Simulation summary

[HSE06] AlBO3 in C2/c: calculated least direct gap = 8.90 eV
[r2SCAN, harmonic] R-Nb2O5: lowest optical phonon at Γ (negative if imaginary) by r2SCAN = 125 cm⁻¹, highest phonon at Γ without the LO shift by r2SCAN = 826 cm⁻¹, lowest phonon among the waves that double the cell (negative if imaginary) by r2SCAN = 40 cm⁻¹, most imaginary phonon (negative, or 0 if there is none) by r2SCAN = 0 cm⁻¹, top of the phonon spectrum by r2SCAN = 1011 cm⁻¹, mean phonon frequency by r2SCAN = 379 cm⁻¹ [measured: highest zone-centre phonon = 995 cm⁻¹ (N, 298 K)]
[r2SCAN] KNa2Ba2H5Br2 in I4/mmm: shear modulus = 15 GPa, Young's modulus = 38 GPa
[r2SCAN] CuZr2S4(311) surface in Fd-3m: surface energy = 0.82 J/m2
[r2SCAN] Ir2VO6 in P42/mnm: volume = 10.4 Å³/atom
[r2SCAN] YbNi4In in F-43m: density = 10.34 g/cm³, energy above competing phases = -25 meV/atom, cohesive energy = 4.14 eV/atom, states at Fermi level = 0.82 per eV per atom
[HSE06] CdIn2GeN4 in I-42m: complexity factor of the holes in HSE06 = 1.6, hole mass in HSE06, in the lightest direction = 0.56 mₑ, hole mass in HSE06, in the heaviest direction = 1.13 mₑ, least vertical distance from the holes' band to the next, near its edge, in HSE06 = 0.09 eV, assured complexity factor of the holes in HSE06 = 1.6, assured density-of-states mass of the holes in HSE06 = 1.14 mₑ
[the study of adsorption in HSE06 (starting from r2SCAN's structures)] BiSbO4 in Pnna, (010) surface, slab: large: adsorption energy of OH by HSE06 = 2.29 eV
[PBEsol] Zn2Al in P-3m1: formation energy = 0.01 eV/atom
[HSE06] Zn2Ti3O8 in P1: magnetic moment = 0.00 μB/atom
[r2SCAN] Li4MgPd4Ga in Cmmm: volume = 14.6 Å³/atom
[r2SCAN] YMn2Si2 in I4/mmm: largest atomic moment = 2.37 μB, magnetisation = 0.00 T, size of the spin polarisation at Fermi level = 0.00 %, lead of parallel spins over the best other order = -28 meV per magnetic atom [measured: ordered moment = 2.4 μB (for Mn, 80 K, neutron powder diffraction)]
[r2SCAN] Sc4Ti2Cu8Be12Zn3 in I4/mmm: formation energy = -0.24 eV/atom
[r2SCAN] RhSn11Ge3SbO32 in C2/m: calculated band gap with spin-orbit coupling = 0.14 eV
[PBEsol] Sc2HfS4 in Cmmm: bulk modulus = 82 GPa
[HSE06] AgNb3O8 in C2/c: calculated band gap = 2.99 eV
[r2SCAN] Y5Si3N9 in Cmce: volume = 12.6 Å³/atom
[r2SCAN+rVV10] NbMoTe3I(40-1) surface in C2/m: work function = 4.84 eV
[PBEsol] Y2NiGa in Amm2: formation energy = -0.51 eV/atom
[r2SCAN] Co2Ni5Al in I4/mmm: shear modulus = 79 GPa, Young's modulus = 210 GPa
[r2SCAN] CaPbCu6Al8O24(100) surface in Pm-3 (remark: may be polar): surface energy = 1.20 J/m2
[HSE06+D3] K7AsS2 in Pnma: calculated least direct gap = 1.52 eV, calculated band gap with spin-orbit coupling = 1.48 eV, density = 2.22 g/cm³, energy above competing phases = 17 meV/atom
[RPBE] Sc2Ni2In in Immm, (112) surface: adsorption energy of N by RPBE = -0.81 eV
[r2SCAN] Zn2P2O7 in C2/c: density = 4.15 g/cm³, energy above competing phases = 6 meV/atom, cohesive energy = 4.87 eV/atom [measured: density = 4.1 g/cm³ (α, directly measured density)]
[r2SCAN+rVV10] Mg6Cd2S7Cl2 in Immm: density = 3.42 g/cm³, energy above competing phases = 45 meV/atom, cohesive energy = 3.74 eV/atom
[r2SCAN] Sc3Sb5O12 in I-43m: formation energy = -2.31 eV/atom
[r2SCAN] Tb3Ni7B2 in P63/mmc: volume = 13.1 Å³/atom
[r2SCAN] Ir3Si2 in P-3m1: bulk modulus = 264 GPa
[r2SCAN] Ti2TaC2N in P63/mmc: volume = 10.2 Å³/atom
[r2SCAN+U+rVV10] Ca3CoHfO6 in C2/c: volume = 12.8 Å³/atom
[r2SCAN+rVV10] NaAcTe2 in R-3m: bulk modulus = 29 GPa
[r2SCAN] NaCrTiO4 in Pmc21: largest atomic moment = 2.38 μB, magnetisation = 0.00 T, lead of parallel spins over the best other order = -10.6 meV per magnetic atom